At the LDA level, ordered Ge$_{0.25}$Si$_{0.75}$ (space group Fmm2, #42) ((100) in-plane biaxial strain of +1%) shows a strain-induced change in total energy of 2.325 meV atom⁻¹ and an avg. in-plane stress (+ = tension) of 1.740 GPa.
According to PBEsol, Au3 Rb1 Se2 (space group P$\bar{3}$m1, #164) has an atomic volume of 28.1 Å³/atom. As measured, it has a volume of 28.17 Å³/atom (diffraction).
At the SevenNet-l3i5 (machine-learned potential) level, Ge1 Ni1 Pt1 (space group P6$_3$/mmc, #194) shows a C44 of 24.14 GPa.
According to PBEsol, a sheet of Cl4 Cu1 Fe1 has an average DOS within approximately ±0.2 eV of the Fermi level of 0.527 states/eV per atom, a spin polarisation near the Fermi level of -94.28 % and a largest local magnetic moment (spin contribution) of 3.613 μB.
At the PBE level, Nb2 O8 Ta1 Ti1 (space group Pm, #6) shows an average DOS within approximately ±0.4 eV of the Fermi level of 0.492 states/eV per atom, a spin polarisation near the Fermi level of 11.71 % and a largest local magnetic moment (spin contribution) of 0.221 μB.
At the PBE level, ordered Zr$_9$NiGe$_{1.5}$Si$_{0.5}$ (space group Pmmm, #47) shows a total magnetic moment per atom of 0.00 μB/atom.
According to PBEsol, Ge1 O6 Si2 (space group C2, #5) (uniaxial [001] strain of +1.6%, laterally clamped) has a strain-induced change in total energy of 0.855 meV atom⁻¹ and a σ$_{uniaxial}$ (tensile > 0) of 1.578 GPa.
According to PBE, Bi1 Mg2 Sb1 Yb1 (space group P3m1, #156) (-1.5% axial strain in the [0001] direction) (remark: without LO-TO splitting) has a top zone-centre optical mode of 228 cm⁻¹.
According to PBE, La1 O6 Pb2 Ta1 (space group Pmm2, #25) (remark: doubtful) has a directionally averaged hole effective mass (harmonic mean) of 0.966 m_0.
At the PBEsol level, Be3ZnO4 (space group Pm) shows an atomic volume of 8.0 Å³/atom.
At the MACE-MPA-0+D3(BJ) (machine-learned potential) level, ordered Rb$_{0.5}$Li$_{0.5}$TaO$_3$ (space group Fm$\bar{3}$m, #225) (remark: without LO-TO splitting) shows a top zone-centre optical mode of 923 cm⁻¹.
At the LDA level, Ag3 Li4 Na1 S4 (space group P$\bar{4}$3m, #215) ((001) in-plane biaxial strain of +2%) shows a strain-induced change in total energy of 3.761 meV atom⁻¹ and an avg. in-plane stress (+ = tension) of 1.696 GPa.